Computed values

ErScC₄ (Pmmm)
functional: PET-OMat-S (machine-learned potential)
K0: 171 GPa

PbGe₃Si₂N₈ (C2)
functional: PET-MAD-S 1.6 (machine-learned potential)
K0: 202 GPa

Al5Sb3As2 (I-4m2)
functional: PET-OMat-S (machine-learned potential)
K0: 55 GPa

ZrWMo2S8 (Pmm2)
functional: GFN1-xTB (tight binding)
remark: doubtful: it relaxed to a cell whose proportions differ from the given one's by over 8%
K0: 54 GPa

fcc Ti
functional: r2SCAN meta-GGA
K0: 111 GPa
expt.: Ti (α (hcp), P63/mmc): bulk modulus = 105.1 GPa

HfW (Cmmm)
functional: PET-OMat-S (machine-learned potential)
K0: 169 GPa

Ga2AlSb3 (P3m1)
functional: MACE-MPA-0 (machine-learned potential)
K0: 51 GPa

Li₂TiWO₆ (R3)
functional: PET-OMAD-S (machine-learned potential)
K0: 117 GPa

BaCd₂Sb₂ (P3̄m1)
functional: DFT (PBE)
K0: 36 GPa

MoRu₂Al (Fm3̄m)
functional: DFT (PBE)
K0: 244 GPa

HfNF (F4̄3m)
functional: DFT-LDA
K0: 247 GPa

rutile IrO₂
functional: SevenNet-0 (machine-learned potential)
K0: 256 GPa

Ba₂SrZr₃O₉ (Pmm2)
functional: rigid-ion Morse (force field)
remark: doubtful
K0: 181 GPa

Ba₂PbHf₃O₉ (P4/mmm)
functional: MACE-MPA-0 (machine-learned potential)
K0: 166 GPa

In₂TeSe (R3m)
functional: PBE+D3(BJ)
K0: 25 GPa

GaAlAsSb (I212121)
functional: r2SCAN meta-GGA
K0: 63 GPa

YLuTa₂O₈ (P2)
functional: DFT (PBEsol)
K0: 153 GPa

NaCl-type SnSb
functional: MS2
K0: 63 GPa

beta-GaSe (P6₃/mmc)
functional: r2SCAN+D3(BJ)-ATM
K0: 30 GPa
expt.: GaSe (P-6m2): bulk modulus = 34 GPa (give or take 2, by compression)

PbCaSn₂O₆ (P4/mmm)
functional: MACE-MPA-0 (machine-learned potential)
K0: 149 GPa

InYAl₂N₄ (P4̄2m)
functional: PET-OMat-S (machine-learned potential)
K0: 145 GPa

LiInTe₂ (P3m1)
functional: DFT-LDA
K0: 27 GPa

Si5Ge3 (P-43m)
functional: GFN1-xTB (tight binding)
K0: 79 GPa

Zn2HfSnO6 (R3)
functional: SevenNet-0 (machine-learned potential)
K0: 173 GPa

Zr₄SiC (Imma)
functional: PET-OMAD-S (machine-learned potential)
K0: 81 GPa

La2CoIn5Ga5 (I-4m2)
functional: PET-OMat-S (machine-learned potential)
K0: 43 GPa

BaCdW₂O₈ (I4̄)
functional: PET-MAD-S 1.6 (machine-learned potential)
K0: 82 GPa

CuZnTe₂ (Pmc2₁)
functional: SevenNet-l3i5 (machine-learned potential)
K0: 45 GPa

In₂Ga₂P₂SbAs (P1)
functional: PET-MAD-S 1.6 (machine-learned potential)
K0: 60 GPa

δ-TaN (Fm-3m)
functional: DFT-LDA
K0: 378 GPa
expt.: TaN (phase not stated): bulk modulus = 288 GPa

Al
functional: rVV10
K0: 79 GPa
expt.: bulk modulus = 72.2 GPa (300 K)

Al₄P₃Sb (Amm2)
functional: DFT (PBE)
K0: 71 GPa